{"formula": "BaIrP", "sg": "Cmce, no. 64", "case": "(0 0 1) slab, film 11.5 angstroms in thickness", "xc": "PBEsol", "work function [eV]": 4.02}
{"formula": "ZnHg3Se4", "sg": "Cm, no. 8", "xc": "HSE06", "electron effective mass [electron masses]": 0.03}
{"formula": "Ni6MnFe5", "sg": "Cm", "xc": "HSEsol", "calculated band gap [eV]": 0.00}
{"formula": "Sn6Si5C", "sg": "Cm", "xc": "HSE06", "calculated band gap [eV]": 0.00}
{"formula": "GdCo2B2", "case": "(101) film, about 10 Å thick, with Ir for the outermost Co", "xc": "r2SCAN", "work function [eV]": 5.13}
{"formula": "Ge5Se6", "sg": "C2/m", "xc": "rVV10", "density of states within about 0.4 eV of the Fermi level [states/eV per atom]": 0.422}
{"formula": "Sc6NbO12", "sg": "R-3", "case": "neutral O interstitial, 38-atom cell, from the pure elements", "xc": "HSE06", "remark": "doubtful: it includes the strain energy of another functional's geometry", "formation energy [eV]": 0.43}
{"formula": "Ga6P2As3Sb", "sg": "Pmm2", "case": "neutral Sb-on-P antisite, 24-atom cell, from the pure elements", "xc": "PET-MAD-S 1.6 (machine-learned potential)", "formation energy [eV]": 0.82}
{"formula": "PbGe4O9", "sg": "P-6c2", "xc": "r2SCAN", "hole mass (harmonic mean over directions) [m_e]": 3.408}
{"formula": "η-Ti4Ni2O", "case": "sulfur-on-oxygen substitution, 1 out of 4", "xc": "r2SCAN", "density of states within about 0.4 eV of the Fermi level [states/eV per atom]": 0.803, "spin polarisation near the Fermi level [%]": 25.24, "largest spin moment on one atom [μB]": 0.486}
{"formula": "Sc3PtNi2", "sg": "P4/mmm, no. 123", "case": "(1 1 0) slab, film 9.0 angstroms in thickness", "xc": "HISS", "calculated band gap [eV]": 0.00}
{"formula": "Sn2Ge3", "sg": "Cm", "case": "neutral O interstitial, 30-atom cell, Sn-rich", "xc": "HSE06", "remark": "doubtful: it includes the strain energy of another functional's geometry", "formation energy [eV]": -1.58}
{"formula": "LaSc2Ga4", "sg": "Immm, no. 71", "case": "(1 0 0) slab, film 10.2 angstroms in thickness", "xc": "r2SCAN", "density of states within about 0.2 eV of the Fermi level [states/eV per atom]": 0.756}
{"formula": "HfTi2NbN4", "sg": "P4mm, no. 99", "case": "chromium-on-titanium substitution (site 1 of 2), 1 out of 8", "xc": "HSE12s", "remark": "doubtful: the k-mesh, or the interpolation on it, may be too coarse", "net spin moment of the cell [μB]": 2.756}
{"formula": "NaCl-type SrS", "case": "(0 0 1) slab, film 14.9 angstroms in thickness", "xc": "AM05", "ionization energy [eV]": 4.18}
{"formula": "BaMgGe", "sg": "P4/nmm, no. 129", "expt.": "volume = 28.42 Å³/atom (diffraction)", "xc": "r2SCAN", "volume [Å³ per atom]": 28.8}